Simulation summary

## Ta2ZrN3 in P-62m, No. 189
DFT-r2SCAN results
volume: 12 A^3/atom

## wurtzite BAs in P63mc, +1% biaxial strain in the (0001) plane
DFT-PBE results
volume: 14 A^3/atom
experiment: unstrained BAs (F-43m): volume = 13.63 Å³/atom (diffraction)

## NiCu in P-6m2, -3% biaxial strain in the (0001) plane
MEAM (force field) results
volume: 11 A^3/atom

## MnNiP in P-62m, No. 189, +1.5% biaxial strain in the (0001) plane
DFT (LDA) results
volume: 11 A^3/atom

## GaSb in Pa-3
DFT-PBEsol results
volume: 26 A^3/atom

## CdZnS2 in P3m1
PET-OMAD-S (machine-learned potential) results
volume: 22 A^3/atom

## Lu2IrCoC2 in Pmmm, No. 47
DFT-PBEsol results
volume: 14 A^3/atom

## wurtzite AlN
PW91 results
volume: 11 A^3/atom
experiment: volume = 10.43 Å³/atom (diffraction)

## Hg3SeTe2 in P3m1, No. 156
PET-OMAD-S (machine-learned potential) results
volume: 33 A^3/atom

## Pb2ZnCl6 in I4/mmm, No. 139
DFT (LDA) results
volume: 22 A^3/atom

## In7AlP3Sb5 in P3m1, No. 156, +0.8% biaxial strain in the (0001) plane
vdW-DF2 results
volume: 36 A^3/atom

## InGa3Se3S in P3m1, No. 156, at 6 GPa
MACE-MPA-0+D3(BJ) (machine-learned potential) results
volume: 22 A^3/atom

## ScAlO3 in R3, No. 146
PET-MAD-S 1.6+D3(BJ) (machine-learned potential) results
volume: 10 A^3/atom
experiment: ScAlO3 (Pnma): volume = 9.30 Å³/atom (293 K, diffraction)

## PbSiAs2 in R3m, No. 160, at 3 GPa
rev-vdW-DF2 results
remark: doubtful: the cell's symmetry or starting geometry may have kept it from a lower structure
volume: 26 A^3/atom

## Au4InSn in C2, No. 5
DFT-PBEsol results
volume: 19 A^3/atom

## ordered AlAs0.5Sb0.5 in P4/mmm, No. 123, at 2 GPa
DFT (LDA) results
volume: 20 A^3/atom

## HfSi2O6 in C222, No. 21, at 4 GPa
SevenNet-0 (machine-learned potential) results
volume: 17 A^3/atom

## PtPd2NiSi4 in Pm, No. 6, at 6 GPa
PET-MAD-S 1.6 (machine-learned potential) results
volume: 14 A^3/atom

## NaCoO2 in P-3m1, No. 164
DFT-PBE results
volume: 10 A^3/atom

## NbVC2 in R-3m, No. 166
SevenNet-l3i5 (machine-learned potential) results
volume: 10 A^3/atom

## PrTiO3 in R-3c, No. 167, +2% biaxial strain in the (0001) plane
DFT-PBE results
volume: 12 A^3/atom

## ZrGeO4 in P-4m2, No. 115
DFT (LDA) results
volume: 10 A^3/atom
experiment: ZrGeO4 (I41/a): volume = 10.41 Å³/atom (diffraction)

## InMgBiH6 in P3m1, No. 156
DFT-r2SCAN results
volume: 15 A^3/atom

## HfTi6C7 in R-3m, No. 166, -1.5% biaxial strain in the (0001) plane
PET-OMat-S (machine-learned potential) results
volume: 10 A^3/atom

## Pb2HfNbO6 in P4/mmm, No. 123
DFT-PBE results
volume: 14 A^3/atom

## Sc2GaN3 in Immm, No. 71
DFT-PBEsol results
volume: 11 A^3/atom

## CrIr3 in Pm-3m
DFT-PBEsol results
volume: 13 A^3/atom

## Nb2CrSe4 in C2/m, +1% uniaxial strain along [100]
BLYP results
remark: doubtful
volume: 21 A^3/atom
experiment: unstrained Nb2CrSe4 (C2/m): volume = 19.17 Å³/atom (diffraction)

## GeSi6C7 in R3m, at 6 GPa
GFN1-xTB (tight binding) results
volume: 11 A^3/atom

## GeBi4Te7 in P-3m1, +2.4% uniaxial strain along [11-20]
GFN1-xTB (tight binding) results
volume: 29 A^3/atom

## Pb3Sn2Se2Te3 in I4mm, No. 107, at 4 GPa
DFT-PBE results
volume: 30 A^3/atom

## LaCo2As2 in I4/mmm, No. 139
SevenNet-0 (machine-learned potential) results
volume: 17 A^3/atom
experiment: volume = 17.21 Å³/atom (298 K, diffraction)